- CsKMg2Sb2 in P4mm: ωB97X average volume per atom 35.4 Å³ per atom
- CaAg2AlS4 in I-42m: SevenNet-0 (machine-learned potential) average volume per atom 21.2 Å³ per atom
- RePtMo2S8 in P-6m2: HSE06+D3(BJ) average volume per atom 17.0 Å³ per atom
- Na2PtSe2 in Cmc21, under uniaxial strain of +1.2% in the [010] direction: PET-MAD-S 1.6 (machine-learned potential) average volume per atom 22.7 Å³ per atom
- Y2IrAuC in P4/mmm: MS0 average volume per atom 19.1 Å³ per atom
- NaBaOH in P4/nmm: DFT (r2SCAN) average volume per atom 17.2 Å³ per atom
- ScCuS2 in R-3m: N12 average volume per atom 20.9 Å³ per atom; vs measured: ScCuS2 (P3m1): volume 18.40 Å³/atom (diffraction)
- CdHgSe2 in R3m: PBEsol+D3(BJ) average volume per atom 28.0 Å³ per atom
- Zn2GaPN4 in I-4, +1% biaxial strain in the (001) plane: DFT-LDA average volume per atom 10.4 Å³ per atom
- InGa3O6 in Cm: hybrid DFT (HSE06) average volume per atom 11.4 Å³ per atom
- ditantalum silicide in I4/mcm: r²SCAN-L average volume per atom 16.1 Å³ per atom
- Hf2SnS2Se4 in P3m1, +2% uniaxial strain along [11-20]: HSE06+D3(BJ) average volume per atom 23.4 Å³ per atom